According to MACE-MPA-0 (machine-learned potential), Ag4 Al2 La1 (I4/mmm, No. 139) (remark: without LO-TO splitting) has a highest zone-center phonon frequency of 316 cm-1.

According to PBEsol+D3(BJ), cubic KCdF3 (Pm-3m, No. 221) (on the lattice of RbCdF3) has a mean electron effective mass of 0.45 m_e.

According to DFT (PBEsol), Ag1 In2 Na1 S4 (I-42m, No. 121) has a lowest optical phonon at the zone centre (negative if imaginary) of 44.04 cm⁻¹.

At the TM level, ordered CdS0.2Se0.2Te0.6 (R3m, No. 160) (R3m order with 21% unlike pairs) (remark: doubtful: it includes the strain energy of another functional's geometry) shows a formation energy of -0.39 eV/atom.

At the HSE06 hybrid DFT level, Fe2 Pt1 V3 (P3m1, No. 156) (on the lattice of Mn3Fe2Pt) shows a density of states within about 0.2 eV of the Fermi level of 0.723 states/eV per atom.

At the r2SCAN meta-GGA level, Cu1 Ga2 Pd1 (P4/mmm, No. 123) (remark: doubtful: the k-mesh, or the interpolation on it, may be too coarse) shows a lattice constant a of 3.144 Å and a lattice constant c of 5.650 Å.

According to r2SCAN meta-GGA, Al4 Co3 Pt1 (P4/mmm, No. 123) has a reflectance at 589 nm of 46.07 %, a refractive index at 589 nm of 2.527, an extinction coefficient at 589 nm of 2.511, a refractive index at 193 nm of 2.375 and an extinction coefficient at 193 nm of 2.151.

According to GW (G0W0@r2SCAN), ordered AgInSe1.25S0.75 (P1, No. 1) (+2% biaxial strain in the (001) plane) has a calculated band gap of 0.94 eV.

According to OFR2, Cu8 Fe1 (I4/mmm, No. 139) has a net magnetic moment of 0.31 μB/atom.

According to HSEsol, Sn2Te3 (R-3m) has a density of states within about 0.2 eV of the Fermi level of 0.283 states/eV per atom.

At the DFT (PBEsol) level, Nb1 O8 Ti1 V2 (P2/m, No. 10) (at 5 GPa) shows a calculated band gap of 0.00 eV.

At the WC level, Ag1 Au1 O2 Sn1 (C2/c, No. 15) (remark: doubtful: it includes the strain energy of another functional's geometry) shows a formation energy of -0.58 eV/atom.

At the r2SCAN+rVV10 level, Fe6 In2 Pb3 Sn1 (Imm2, No. 44) (at 9 GPa) (remark: not the ground state) shows a net magnetic moment of 1.10 μB/atom.

According to DFT (PBEsol), Pt2 Si2 Tb1 (I4/mmm, No. 139) has a lattice constant a of 4.122 Å, a lattice constant c of 9.887 Å, a density of 11.97 g/cm³ and a mean distance to the nearest neighbour of 2.530 Å.

At the HSE06 hybrid DFT level, Ac2HfN2Se2 (I4/mmm) (on the lattice of Ac2HfN2S2) shows a calculated smallest direct gap of 1.937 eV and a median energy of the optical transitions of 6.761 eV.

According to r2SCAN meta-GGA, Cr4 In1 Te8 (F-43m, No. 216) (spins parallel) has a net magnetic moment of 0.87 μB/atom.

At the DFT (PBEsol) level, Co3 Mo3 Ni2 (Pmm2, No. 25) shows a volume of 12.3 Å³/atom.

At the HSE06 hybrid DFT level, ordered Mg0.5Cd0.5BeTe2 (P3m1, No. 156) shows a volume of 28.1 Å³/atom.

According to HSE06 hybrid DFT, Au6 In1 Sb1 (Pmm2, No. 25) (remark: doubtful: the k-mesh, or the interpolation on it, may be too coarse) has a density of states within about 0.2 eV of the Fermi level of 0.256 states/eV per atom.

According to r2SCAN+rVV10, C6H18F2N2Pd (C2/m, No. 12) (remark: doubtful) has a lattice constant b of 7.318 Å and a mean distance from the F site to its 3 nearest neighbours of 1.985 Å.

At the r2SCAN+D3(BJ) level, C10H6O6 (C2/c) (at 6 GPa) shows a lattice constant a of 11.97 Å, a lattice constant b of 6.294 Å, a lattice constant c of 9.526 Å, a density of 2.090 g/cm³, a mean distance to the nearest neighbour of 1.171 Å and a longest distance from O to its first shell of neighbours of 1.365 Å. Experimentally, C10H6O6 (C2/c) has a = 13.226, b = 6.747, c = 10.358 Å (296 K, X-ray diffraction, on the paper's own axes).

According to SevenNet-0 (machine-learned potential), Mg1 O3 V1 (Cmcm, No. 63) (remark: without LO-TO splitting) has a highest zone-center phonon frequency of 932 cm-1.

At the WC level, Ga1 Ni2 Y1 (P63/mmc, No. 194) (-4.5% biaxial strain in the (0001) plane) shows a density of states within about 0.2 eV of the Fermi level of 0.618 states/eV per atom.

At the SOGGA11 level, Al5 Cu4 Pt1 (P4/mmm, No. 123) shows a formation energy of -0.33 eV/atom.

At the r2SCAN meta-GGA level, NbAg7 (Fm-3m) (remark: doubtful: the cells may be in different spin or electronic states, so their differences needn't come from the stated change) shows a shear modulus (Hill average) of 31.11 GPa, a Young's modulus (Hill average) of 85.37 GPa, an elastic constant C11 of 137.9 GPa, an elastic constant C12 of 97.92 GPa and an elastic constant C44 of 41.87 GPa.

According to r2SCAN+D3(BJ), F (I4/m, No. 87) (at 2 GPa) has a volume of 12.6 Å³/atom.

At the SevenNet-0 (machine-learned potential) level, Zn2Ti2SnO8 (C2/m) shows a bulk modulus of 125 GPa.

At the r2SCAN meta-GGA level, Bi12 Hf1 O20 (I23, No. 197) (+2.4% biaxial strain in the (001) plane) shows a volume of 17.0 Å³/atom.

At the HSE06 hybrid DFT level, 8H-ZnS (+2.4% biaxial strain in the (11-20) plane, other dimensions held) shows a calculated smallest direct gap of 3.017 eV, an energy relative to the unstrained cell of 10.88 meV/atom and a mean in-plane stress, positive in tension of 3.802 GPa. In the lab, unstrained ZnS (8H, P63mc) shows a band gap of 3.83 eV.

At the SCAN level, Ba2 Mn1 O3 (P-3m1, No. 164) (at 8 GPa) shows a net magnetic moment of 0.83 μB/atom.

At the OFR2 level, Hf2 O8 Ti1 V1 (C222, No. 21) (+2% biaxial strain in the (100) plane) shows a net magnetic moment of 0.08 μB/atom.

According to r2SCAN meta-GGA, Ge1 Ni9 Sb2 (P4/mmm, No. 123) (-3% uniaxial strain along [001]) has a mean transverse strain of 1.143 %.